Y5Ru2 (C2/c): theory against experiment

### Formation energy
| source | value | notes |
|---|---|---|
| r²SCAN | -0.323 eV/atom | calculated |
| r2SCAN+rVV10 | -0.303 eV/atom | calculated |
| PBEsol | -0.304 eV/atom | calculated |
| PBE | -0.326 eV/atom | calculated |
| PET-OMat-S (machine-learned potential) | -0.33 eV/atom | calculated |
| expt. | -191 kJ/mol, or -0.283 eV per atom | formation enthalpy, give or take 0.032, by direct-synthesis calorimetry |